L21 Co2TiGe, keeping the TiCo2Si lattice by WC → theoretical band gap Eg 0.00 eV
LuGa2N3 [Imm2] by hybrid DFT (HSE06) → theoretical band gap Eg 2.84 eV
GaW2P [P4mm], keeping the W2SiP lattice by hybrid DFT (HSE06) → theoretical band gap Eg 0.00 eV
potassium sulfite (K2SO3) [P-3m1] by hybrid DFT (HSE06) → theoretical band gap Eg 6.42 eV
Pb3HgSe3Te [R3m], under an applied pressure of 2 GPa by WC → theoretical band gap Eg 0.23 eV
SnPb4Te5 [R-3m] by hybrid DFT (HSE06) → theoretical band gap Eg 0.96 eV [experiment: Pb0.8Sn0.2Te (alloy, Fm-3m): band gap = 0.21 eV (300 K, p-type, near-surface region, from extrapolation of capacitance curve, electrolyte capacitance-voltage)]
Mg3S2Se [Immm] by PBEsol+D3(BJ) → theoretical band gap Eg 2.32 eV
Ca4BaTe5 [C2/m], (001) biaxial strain, ε = -1.5% by hybrid DFT (HSE06) → theoretical band gap Eg 2.03 eV
ErTlTe2 [R-3m] by HISS (remark: not the ground state; doubtful: the run may have ended in a false, metastable or unconverged electronic or spin state) → theoretical band gap Eg 0.00 eV
Au3Ti [Pm-3m] by hybrid DFT (HSE06) → theoretical band gap Eg 0.00 eV
HgF [I4/mmm] by vdW-DF2 → theoretical band gap Eg 0.96 eV
corundum-type indium sulfide, (11-20) biaxial strain, ε = -1% by DFT (r2SCAN) → theoretical band gap Eg 1.07 eV [experiment: unstrained In2S3 (beta, tetragonal, I41/amd): band gap = 2.0 eV (single crystal, optical absorption)]
TiHf2Se6 [R-3], (0001) biaxial strain, ε = -3% by r2SCAN+D3(BJ) → theoretical band gap Eg 0.00 eV
AlAcSrO4 [I4mm] by HLE16 → theoretical band gap Eg 4.52 eV
HgAgCuI4 [I-4] by r2SCAN+D3(BJ) → theoretical band gap Eg 1.06 eV
Zn2KBS3Cl2 [R32] by DD-RSH-CAM → theoretical band gap Eg 5.53 eV